## Sb2S3 (antimony trisulfide) (space group Pnma), uniaxial [010] strain of +1.5%
PBE+D3(BJ) results
lowest optical phonon at the zone centre (negative if imaginary): 23.49 cm⁻¹

## ordered ZrS0.5Se1.5 (space group P-3m1)
SCAN results
mean electron effective mass: 0.48 m_e

## wurtzite indium nitride
r²SCAN results
remark: without LO-TO splitting
highest zone-center phonon frequency: 574 cm-1
observed: InN (F-43m): highest zone-centre phonon 457 cm⁻¹ (film, Raman scattering)

## ScCu2AlO4 (space group P-3m1), lattice parameters set to ScCu2GaO4 values
GGA-PBEsol results
theoretical band gap: 1.6 eV

## ordered GaP0.8As0.2 (space group I-4)
GW (G0W0@PBE) results
theoretical smallest direct gap: 2.434 eV
observed: GaP0.8As0.2 (alloy, F-43m): smallest direct gap 2.44 eV (polycrystal, 1e+17 carriers per cm³, 300 K, electroreflectance)

## NaLaTi2O6 (sodium lanthanum titanate) (space group Pmm2)
r²SCAN results
remark: doubtful: it includes the strain energy of another functional's geometry
formation energy: -3.4 eV/atom

## RuWO5 (space group P4/mmm)
MACE-MPA-0 (machine-learned potential) results
highest zone-centre vibration of the computed cell: 889.4 cm⁻¹
energy relative to the I4mm order: 27.77 meV/atom

## WO3 (tungsten trioxide) (space group P-421m), -1% biaxial strain parallel to (001)
PET-OMat-S (machine-learned potential) results
remark: doubtful
energy relative to the unstrained cell: 4.487 meV/atom
mean in-plane stress, positive in tension: -4.740 GPa

## ZrRuSi (space group P-62m), +2% biaxial strain parallel to (11-20)
r²SCAN results
strain normal to the (11-20) plane: -1.493 %

## Ba2NbSnO6 (space group P4/mmm), +1.5% biaxial strain parallel to (001)
revPBE results
density of states within about 0.2 eV of the Fermi level: 0.107 states/eV per atom

## CuFeNbO4 (space group P4322)
r²SCAN results
largest spin moment on one atom: 3.600 μB

## WTiO4 (space group I-4m2), -1.5% biaxial strain parallel to (001)
PBEsol+U results
density of states within about 0.2 eV of the Fermi level: 0.257 states/eV per atom

## SbCoS3 (space group P4mm)
DFT-LDA results
theoretical band gap: 0.0 eV

## Pb2TiSnO6 (space group Pmm2), +1% uniaxial strain along [100]
GGA-PBE results
theoretical smallest direct gap: 1.899 eV

## FeNi (space group P4/mmm), on the lattice of FePt
GGA-PBE results
net magnetic moment: 1.8 μB/atom
observed: unstrained Fe0.5Ni0.5 (alloy, Fm-3m): saturation moment per atom 1.56 μB (single crystal, 300 K, disordered, volume magnetization)

## Mn2CoPdGe2 (space group P-6m2), lattice parameters set to Mn2CoNiGe2 values
GGA-PBEsol results
mean distance to the nearest neighbour: 2.359 Å
mean distance from the Pd site to its 11 nearest neighbours: 2.558 Å

## RbFe11O17 (space group R3m)
PBE+U results
lattice constant a: 6.002 Å
lattice constant c: 36.56 Å

## ordered AlTe0.25Se0.25S0.5 (space group P3m1)
PET-MAD-S 1.6+D3(BJ) (machine-learned potential) results
formation energy: -0.8 eV/atom

## ordered Sr0.5Ca0.5S0.5Te0.5 (space group R3m), uniaxial [0001] strain of +2%
GGA-PBE results
mean transverse strain: -0.546 %

## zinc-blende InP (space group F-43m), +3.6% shear strain between [110] and [001]
PET-MAD-S 1.6 (machine-learned potential) results
energy relative to the unstrained cell: 4.359 meV/atom
shear stress: 1.508 GPa

## RbRe2O6 (space group Fd-3m)
r²SCAN results
net magnetic moment: 0.3 μB/atom

## LaYSc2O6 (space group I-42m)
MACE-MPA-0 (machine-learned potential) results
lowest optical phonon at the zone centre (negative if imaginary): -210.2 cm⁻¹

## Se (selenium) (space group P3121), -1.5% biaxial strain parallel to (0001)
r2SCAN+rVV10 results
energy relative to the unstrained cell: 1.008 meV/atom
mean in-plane stress, positive in tension: -0.342 GPa

## WPt3 (space group I4/mmm), -0.75% biaxial strain parallel to (001)
r²SCAN results
lowest optical phonon at the zone centre (negative if imaginary): 105.3 cm⁻¹

## Ni4TiPbO8 (space group F-43m)
r²SCAN results
remark: not the ground state
volume: 11 Å³/atom

## Au4In7Sn (space group P-43m)
MACE-MPA-0 (machine-learned potential) results
shear modulus (Hill average): 16.72 GPa
Young's modulus (Hill average): 45.50 GPa
elastic constant C11: 78.67 GPa
elastic constant C12: 42.16 GPa
elastic constant C44: 15.77 GPa

## Na3CuI4 (space group R-3m), at 1 GPa
HSEsol results
theoretical band gap: 3.4 eV

## bütschliite K2CaC2O6, -2% biaxial strain parallel to (10-10)
PBE0@PBE results
theoretical smallest direct gap: 7.377 eV

## TiMo2S6, 2D form, lattice parameters set to TiSn2S6 values
RPBE results
density of states within about 0.2 eV of the Fermi level: 0.502 states/eV per atom

## Fe2GeS2Se (space group Pc)
GGA-PBEsol results
remark: doubtful
hole mass (harmonic mean over directions): 0.753 m_e

## Ga6AlP4As3 (space group R3m)
MACE-MPA-0 (machine-learned potential) results
elastic constant C44: 36.16 GPa

## KNa2SbCl6 (space group P4/m)
r2SCAN+rVV10 results
mean electron effective mass: 0.25 m_e